First-principles data

* Ir1 Nb6 Ru1 (Pm3̄, #200): r2SCAN polycrystalline longitudinal sound velocity 5.927 km/s, S-wave velocity of the polycrystalline material 3.127 km/s, Debye temperature (elastic) 404.7 K
* ZnIr2S4 (Fd-3m): PET-OMAD-S (machine-learned potential) polycrystalline longitudinal sound velocity 4.820 km/s, S-wave velocity of the polycrystalline material 2.574 km/s, Debye temperature (elastic) 329.9 K
* Fe3CuNi2Ge2 (Fmmm): PBEsol polycrystalline longitudinal sound velocity 5.732 km/s, S-wave velocity of the polycrystalline material 2.881 km/s, Debye temperature (elastic) 427.9 K
* Cd2 Mg1 Sc6 Zn3 (Cmmm, #65): PBEsol polycrystalline longitudinal sound velocity 4.992 km/s, S-wave velocity of the polycrystalline material 2.772 km/s, Debye temperature (elastic) 340.2 K
* C1 Hf2 Rh6 (Fm3̄m, #225): MACE-MPA-0 (machine-learned potential) polycrystalline longitudinal sound velocity 5.486 km/s, S-wave velocity of the polycrystalline material 2.914 km/s, Debye temperature (elastic) 398.4 K
* Br2 I1 K2 Na1 (Immm, #71): PBEsol polycrystalline longitudinal sound velocity 2.895 km/s, S-wave velocity of the polycrystalline material 1.611 km/s, Debye temperature (elastic) 164.4 K
* Ir6 Pb5 Sn1 (R32, #155): PBEsol polycrystalline longitudinal sound velocity 3.725 km/s, S-wave velocity of the polycrystalline material 1.800 km/s, Debye temperature (elastic) 220.2 K
* Co1 Hf1 Ru1 Zn1 (F4̄3m, #216): MACE-MPA-0 (machine-learned potential) polycrystalline longitudinal sound velocity 4.861 km/s, S-wave velocity of the polycrystalline material 2.456 km/s, Debye temperature (elastic) 335.3 K
* Pd1 Sn2 (Fm3̄m, #225): PET-OMAD-S (machine-learned potential) polycrystalline longitudinal sound velocity 3.530 km/s, S-wave velocity of the polycrystalline material 1.294 km/s, Debye temperature (elastic) 155.4 K [measured: Pd1 Sn2 (tetragonal, I41/acd): Debye temperature = 172.2 K (calorimetric, low-temperature heat capacity)]
* Se3 W1 (Im3̄, #204): PBEsol polycrystalline longitudinal sound velocity 4.612 km/s, S-wave velocity of the polycrystalline material 2.756 km/s, Debye temperature (elastic) 325.8 K
* Al1 Ca1 Cl2 F4 In1 (C2, #5): PBEsol polycrystalline longitudinal sound velocity 3.300 km/s, S-wave velocity of the polycrystalline material 1.586 km/s, Debye temperature (elastic) 195.0 K
* Ni3 Pt1 Ti1 (Cm, #8): PBEsol polycrystalline longitudinal sound velocity 5.381 km/s, S-wave velocity of the polycrystalline material 2.628 km/s, Debye temperature (elastic) 381.9 K
* Co4 Nb1 Ni1 (F4̄3m, #216): PET-OMat-S (machine-learned potential) polycrystalline longitudinal sound velocity 5.665 km/s, S-wave velocity of the polycrystalline material 2.910 km/s, Debye temperature (elastic) 423.4 K
* Au6 Nb1 Ta3 (Amm2, #38): PBEsol polycrystalline longitudinal sound velocity 4.007 km/s, S-wave velocity of the polycrystalline material 1.895 km/s, Debye temperature (elastic) 246.8 K
* Mo2 Ti1 V1 (F4̄3m, #216): MACE-MPA-0 (machine-learned potential) polycrystalline longitudinal sound velocity 5.656 km/s, S-wave velocity of the polycrystalline material 2.396 km/s, Debye temperature (elastic) 324.6 K
* Cd1 In1 Mn1 (Pmmm, #47): PBEsol polycrystalline longitudinal sound velocity 3.828 km/s, S-wave velocity of the polycrystalline material 2.214 km/s, Debye temperature (elastic) 266.1 K
* O1 Rb6 Te2 (Fm3̄m, #225): MACE-MPA-0 (machine-learned potential) polycrystalline longitudinal sound velocity 2.445 km/s, S-wave velocity of the polycrystalline material 1.468 km/s, Debye temperature (elastic) 141.8 K
* Ba2 Se6 Ti1 Zr1 (Fm3̄m, #225): PBEsol polycrystalline longitudinal sound velocity 4.361 km/s, S-wave velocity of the polycrystalline material 2.315 km/s, Debye temperature (elastic) 258.9 K
* F6 Ga1 Y1 (Fm3̄m, #225): PET-MAD-S 1.6 (machine-learned potential) polycrystalline longitudinal sound velocity 6.566 km/s, S-wave velocity of the polycrystalline material 3.390 km/s, Debye temperature (elastic) 441.8 K
* Cr1 V8 W3 (C2/m, #12): PBEsol polycrystalline longitudinal sound velocity 5.594 km/s, S-wave velocity of the polycrystalline material 2.572 km/s, Debye temperature (elastic) 362.3 K
* NbTiSi (Fmmm): PBEsol polycrystalline longitudinal sound velocity 7.419 km/s, S-wave velocity of the polycrystalline material 4.401 km/s, Debye temperature (elastic) 581.0 K
* As1 B4 P2 Sb1 (Amm2, #38): GFN1-xTB (tight binding) polycrystalline longitudinal sound velocity 7.970 km/s, S-wave velocity of the polycrystalline material 4.924 km/s, Debye temperature (elastic) 681.4 K
* Sr2Y2AgAuSe2Te4 (Amm2): PBEsol polycrystalline longitudinal sound velocity 3.507 km/s, S-wave velocity of the polycrystalline material 1.958 km/s, Debye temperature (elastic) 215.1 K
* Al1 As2 In3 Sb2 (Pmm2, #25): PBEsol polycrystalline longitudinal sound velocity 3.971 km/s, S-wave velocity of the polycrystalline material 2.151 km/s, Debye temperature (elastic) 230.4 K
* Ir6 Mo1 V1 (Fm3̄m, #225): r2SCAN polycrystalline longitudinal sound velocity 5.909 km/s, S-wave velocity of the polycrystalline material 3.483 km/s, Debye temperature (elastic) 474.4 K
* L12 ZrIr3 (Pm-3m): PET-OMAD-S (machine-learned potential) polycrystalline longitudinal sound velocity 5.036 km/s, S-wave velocity of the polycrystalline material 2.869 km/s, Debye temperature (elastic) 383.3 K
* Nb1 Os1 P1 (F4̄3m, #216): MACE-MPA-0 (machine-learned potential) polycrystalline longitudinal sound velocity 5.130 km/s, S-wave velocity of the polycrystalline material 1.682 km/s, Debye temperature (elastic) 220.2 K
* MgHfIrAl (F-43m): PET-MAD-S 1.6 (machine-learned potential) polycrystalline longitudinal sound velocity 4.531 km/s, S-wave velocity of the polycrystalline material 2.362 km/s, Debye temperature (elastic) 309.5 K
* Mg1 P1 Se1 (Pmn2₁, #31): PBEsol polycrystalline longitudinal sound velocity 5.046 km/s, S-wave velocity of the polycrystalline material 2.731 km/s, Debye temperature (elastic) 331.3 K
* Cd1 Zn2 Zr1 (F4̄3m, #216): PET-OMAD-S (machine-learned potential) polycrystalline longitudinal sound velocity 3.892 km/s, S-wave velocity of the polycrystalline material 1.507 km/s, Debye temperature (elastic) 196.4 K
* Ga4 La2 Mg1 Ni4 Sc1 (C2/m, #12): r2SCAN polycrystalline longitudinal sound velocity 4.411 km/s, S-wave velocity of the polycrystalline material 2.040 km/s, Debye temperature (elastic) 259.9 K
* Al3 As2 Cd3 Sb1 Se3 (Cm, #8): PBEsol polycrystalline longitudinal sound velocity 4.311 km/s, S-wave velocity of the polycrystalline material 2.248 km/s, Debye temperature (elastic) 252.2 K